Simulation summary

formula & space group & system & expt. & theory & remark & result \\
\hline
Au8Ag3 & C2/m & - & - & HSE06 & - & near-Fermi-level density of states (DOS, window half-width ≈ 0.4 eV) 0.225 states/eV per atom \\
C$_4$H$_{12}$Br$_6$O$_4$Ta$_2$ & P$\bar{1}$, triclinic & at 1 GPa & - & HSE12+SOC & doubtful & CBM effective mass 5.68 m_e \\
In5Ga2As2Sb5 & R3m & at 3 GPa & - & r2SCAN & - & V/N 29.8 Å³ per atom \\
YGaO$_3$ & Imma, orthorhombic & - & - & rMGGAC & - & calculated E$_g$ 5.20 eV \\
Ca$_3$AsBrCl$_2$ & P4/mmm, tetragonal & - & - & r2SCAN & - & ΔH$_f$ -2.24 eV per atom \\
sulvanite copper niobium sulfide & - & - & - & revTPSS & - & ΔH$_f$ -0.49 eV per atom \\
V$_4$MnRu & P4/mmm, tetragonal & - & - & RPA@r²SCAN & - & ΔH$_f$ -0.31 eV per atom \\
Ta3Ir3Cu4 & P3m1 & - & - & r²SCAN-L & doubtful: it includes the strain energy of another functional's geometry & ΔH$_f$ 0.14 eV per atom \\
MoMg$_6$ & Fm$\bar{3}$m, cubic & - & - & HSE06 & - & calculated E$_g$ 0.00 eV \\
silicon(IV) selenide & Ibam, orthorhombic & -0.75% uniaxial strain along [100] & - & N12 & - & calculated minimum vertical band gap 2.311 eV \\
Ti$_2$Co$_3$Sn$_2$ & R3m, rhombohedral & - & - & PBEsol & - & calculated E$_g$ 0.00 eV \\
C$_6$H$_{10}$F$_6$N$_2$Si & P2/c, monoclinic & at 8 GPa & C6H10F6N2Si (P2/c) at ambient pressure: volume 9.40 Å³/atom (100 K, diffraction) & r²SCAN+D3(BJ) & - & V/N 7.4 Å³ per atom \\
VPd5Te & P4/mmm & - & - & r2SCAN & - & V/N 17.0 Å³ per atom \\
Li$_2$ZnSnS$_4$ & Pc, monoclinic & - & - & PBEsol & - & V/N 21.2 Å³ per atom \\
TaFe$_4$Cd & F$\bar{4}$3m, cubic & - & - & HISS & - & net magnetic moment μ 1.62 μB/atom \\
MgBi$_2$Te$_4$ & R$\bar{3}$m, rhombohedral & - & - & optPBE-vdW & - & elastic modulus C$_{13}$ 17.03 GPa; elastic modulus C$_{33}$ 31.76 GPa; elastic modulus C$_{44}$ 16.82 GPa; VRH Poisson's ratio 0.252 \\
CdSbO2Cl & C2/m & - & - & LDA & doubtful: it includes the strain energy of another functional's geometry & ΔH$_f$ -1.36 eV per atom \\
Zr$_2$VSi$_2$ & P4/mbm, tetragonal & - & - & PBEsol & - & R(589 nm) 49.32 %; real refractive index (589 nm) 3.236; absorption index k at 589 nm 2.756; real refractive index (193 nm) 2.171; absorption index k at 193 nm 2.570 \\
C$_2$H$_9$N$_4$O$_4$P & Cc, monoclinic & at 3 GPa & C2H9N4O4P (Cc) at ambient pressure: volume 9.31 Å³/atom (293 K, diffraction) & r²SCAN+D4 & - & V/N 7.9 Å³ per atom \\
TiWMn & I4mm, tetragonal & - & - & r2SCAN & - & near-Fermi-level density of states (DOS, window half-width ≈ 0.2 eV) 0.391 states/eV per atom; avg. Fermi velocity v$_F$ 5.570 10⁵ m/s \\
Mo & Im-3m & -2.25% biaxial strain in the (111) plane & - & M06-SX & - & near-Fermi-level density of states (DOS, window half-width ≈ 0.2 eV) 0.374 states/eV per atom; avg. Fermi velocity v$_F$ 11.09 10⁵ m/s \\
ordered Mg$_{0.25}$Hg$_{0.75}$S$_{0.625}$Se$_{0.375}$ & P3m1, trigonal & - & - & r2SCAN & - & ρ 6.454 g/cc; ⟨d$_{NN}$⟩ 2.551 angstrom; lattice parameter along the a axis 4.225 angstrom; unit-cell parameter c 27.45 angstrom; average Hg-site bond length (4 nearest neighbors) 2.608 angstrom \\
Nb$_7$Mo & P4/mmm, tetragonal & +0.75% biaxial strain in the (110) plane & - & optB86b-vdW & - & near-Fermi-level density of states (DOS, window half-width ≈ 0.2 eV) 1.317 states/eV per atom \\
BaSr3O4 & Pm-3m & - & - & r2SCAN & - & V/N 18.3 Å³ per atom \\
C6H5NO3 & P21/m & at 1 GPa & - & HSE06+D3 & - & calculated E$_g$ 3.79 eV \\
BaCu$_2$SnGe & I4mm, tetragonal & - & - & PBEsol & - & V/N 21.2 Å³ per atom \\
AuCd-type NbPt & - & - & NbPt (phase not stated): band gap 0 eV (a metal, no gap) & r²SCAN-L & - & calculated E$_g$ 0.00 eV \\
Ba$_5$Mg$_6$ & P$\bar{6}$m2, hexagonal & - & - & TPSS & - & near-Fermi-level density of states (DOS, window half-width ≈ 0.4 eV) 1.056 states/eV per atom \\
HfZrTaTe$_6$ & R3, rhombohedral & - & - & r²SCAN+D3(BJ) & - & V/N 29.2 Å³ per atom \\
Sn2BiSbSe5 & Cmc21 & - & - & r²SCAN0 & - & calculated E$_g$ 1.09 eV \\
InAl4PSb4 & I-4 & - & - & mBJ & - & harmonic mean of the directional hole effective masses 0.282 m_e \\
Hf$_4$NiPd$_7$Pb$_4$ & P$\bar{4}$3m, cubic & - & - & r2SCAN & - & ρ 13.47 g/cc; ⟨d$_{NN}$⟩ 2.841 angstrom; lattice parameter along the a axis 6.613 angstrom; average Pb-site bond length (14 nearest neighbors) 3.054 angstrom \\